First-principles data

crystal  symmetry  case  theory  remark  result  experiment
Ge-substituted rutile TiO₂ (6 Ge_Ti per 8-f.u. cell)  -  one quasi-random arrangement, cell and ions relaxed, Imm2, parent rutile cell axes chosen with a ≤ b  DFT (LDA)  not checked against measurements  a-axis length 4.423 Å; b-axis lattice constant 4.423 Å; cell parameter along the c axis 2.891 Å; volume per f.u. 28.28 Å³  -
planar-constrained hexagonal h-AlN with 25% of the cations replaced by In  -  fully relaxed, single Al₃₆In₁₂N₄₈ SQS  DFT-PBEsol  not checked against measurements  cell length a 3.399 Å; unit-cell edge c 4.417 Å  -
halite-type AlN with erbium replacing 50% of the host cations  -  fully relaxed, single Al₂₄Er₂₄N₄₈ SQS  DFT-PBEsol  not checked against measurements  cell length a 4.532 Å  -
Lu-substituted wurtzite AlN (8.33% cation-site substitution)  -  (0001) epitaxial film, +2% biaxial strain, alloy modeled by one Al₄₄Lu₄N₄₈ SQS  r²SCAN+rVV10  not checked against measurements  cell length a 3.220 Å; unit-cell edge c 4.935 Å  -
silver subfluoride (Ag₂F)  -  -  RPBE  -  cell length a 3.132 Å; unit-cell edge length c 5.829 Å  a = 2.996, c = 5.691 Å (hexagonal, CdI2 type, X-ray powder diffraction)
wurtzite Al₀.₆₇Sc₀.₃₃N with charge-compensating vacancies on 2.08% of cation sites and 2.08% of N sites  -  fully relaxed, single Al₃₁Sc₁₆N₄₇ SQS  DFT-HSE06  -  cell length a 3.280 Å; unit-cell edge c 4.961 Å  -
Rh₃LuB₂  No. 191  -  DFT-r2SCAN  -  cell length a 5.355 Å; unit-cell edge length c 3.1071 Å  -
anatase-type TiO₂ containing 2 interstitial H and 2 Ti-site Sc for every 8 formula units  -  stress-free P-1 cell, most stable atomic arrangement found, axes from the ideal anatase unit cell (a ≤ b)  DFT (LDA)  not checked against measurements  a-axis length 3.768 Å; b-axis lattice constant 3.781 Å; cell parameter along the c axis 9.718 Å; volume per f.u. 34.60 Å³; maximum absolute deviation of the lattice angles α, β, γ from 90° 1.1 °  -
Ca-substituted wurtzite ZnO (4.17% cation-site substitution)  -  fully relaxed, single Zn₄₆Ca₂O₄₈ SQS  DFT-r2SCAN  not checked against measurements  cell length a 3.257 Å; unit-cell edge c 5.224 Å  -
cation-deficient wurtzite Ga₀.₇₅Sc₀.₂₅N with 2.08% of cation sites vacant to compensate O on 6.25% of anion sites  -  fully relaxed, single Ga₃₅Sc₁₂N₄₅O₃ SQS  DFT-PBEsol  not checked against measurements  cell length a 3.269 Å; unit-cell edge c 5.195 Å  -
CrB-type SrGe  Cmcm  axes c < a < b  DFT-PBEsol  -  cell length a 4.761 Å; b lattice parameter 11.340 Å; unit-cell edge length c 4.136 Å  a = 4.808, b = 11.36, c = 4.169 Å (on the paper's own axes)
Gd-substituted wurtzite AlN (8.33% cation-site substitution)  -  (0001) epitaxial film, +3% biaxial strain, alloy modeled by one Al₄₄Gd₄N₄₈ SQS  DFT-r2SCAN  not checked against measurements  cell length a 3.268 Å; unit-cell edge c 4.936 Å  -
Pca2₁ Hf₀.₅Zr₀.₅O₂ with 12.5% Ce on the cation sites  -  (111) epitaxial film, +2% biaxial strain, alloy modeled by one Hf₁₄Zr₁₄Ce₄O₆₄ SQS  r²SCAN+rVV10  not checked against measurements  cell length a 5.332 Å; b lattice parameter 5.139 Å; unit-cell edge c 5.159 Å  -
halite-type ZnO with magnesium replacing 41.7% of the host cations  -  fully relaxed, single Zn₂₈Mg₂₀O₄₈ SQS  DFT-r2SCAN  not checked against measurements  cell length a 4.242 Å  -
zinc-doped cubic rocksalt Al₀.₆₇Sc₀.₃₃N (12.5% of cation sites) with a compensating nitrogen deficiency of 4.17% of the N sites  -  fully relaxed, single Al₂₆Sc₁₆Zn₆N₄₆ SQS  DFT (LDA)  not checked against measurements  cell length a 4.211 Å  -
Hf₀.₅Zr₀.₅O₂:Er (Pca2₁, 6.25% cation-site substitution, 1.56% of O sites vacant for charge balance)  -  (001) epitaxial film, -2% biaxial strain, alloy modeled by one Hf₁₅Zr₁₅Er₂O₆₃ SQS  r²SCAN+rVV10  not checked against measurements  cell length a 5.155 Å; b lattice parameter 4.953 Å; unit-cell edge c 5.159 Å  -